Calculations on YZrIr2Al (I-4m2) (+2.4% uniaxial strain along [001]) with PET-OMat-S (machine-learned potential) yield an atomic volume of 20 Å3/atom.
Calculations on the copper zirconium phosphide Cu₂ZrP₂ (P3̄m1) (ε_[0001] = +3%, uniaxial) with DFT-r2SCAN yield an atomic volume of 16 Å3/atom.
Calculations on the zirconium tin oxide Zr₃SnO₈ (P4̄3m) with DFT-r2SCAN yield an atomic volume of 11 Å3/atom.
Calculations on AlGaS₂Se (Cm) with SevenNet-0+D3(BJ) (machine-learned potential) yield an atomic volume of 22 Å3/atom.
Calculations on As₃S₆Sc (R3m) with rVV10 yield an atomic volume of 21 Å3/atom.
Calculations on ZrS2 (R-3m) (at 0.5 GPa) with HSE06+D3(BJ) yield an atomic volume of 22 Å3/atom.
With SevenNet-l3i5 (machine-learned potential), we obtain for the rubidium silver rhodium fluoride RbAg₂RhF₆ (R3̄) an atomic volume of 18 Å3/atom.
With vdW-DF3-opt1, we obtain for the scandium zirconium oxide Sc₂ZrO (P6₃/mmc) an atomic volume of 17 Å3/atom.
As measured, Bi2STe2 (R-3m) has a volume of 32.29 Å³/atom (diffraction). Calculations on Bi₂STe₂ (C2/m) with SCAN+rVV10 yield an atomic volume of 32 Å3/atom.
Calculations on As₂Be₃H₃SbSr₃ (R3) with DFT-HSE06 yield an atomic volume of 17 Å3/atom.
With PET-MAD-S 1.6 (machine-learned potential), we obtain for Li2BaSiS4 (I-42m) an atomic volume of 22 Å3/atom.
Calculations on B₄Ga₃P₇ (I4̄m2) (biaxial ε∥ = -3%, (100) plane) with DFT-r2SCAN yield an atomic volume of 14 Å3/atom.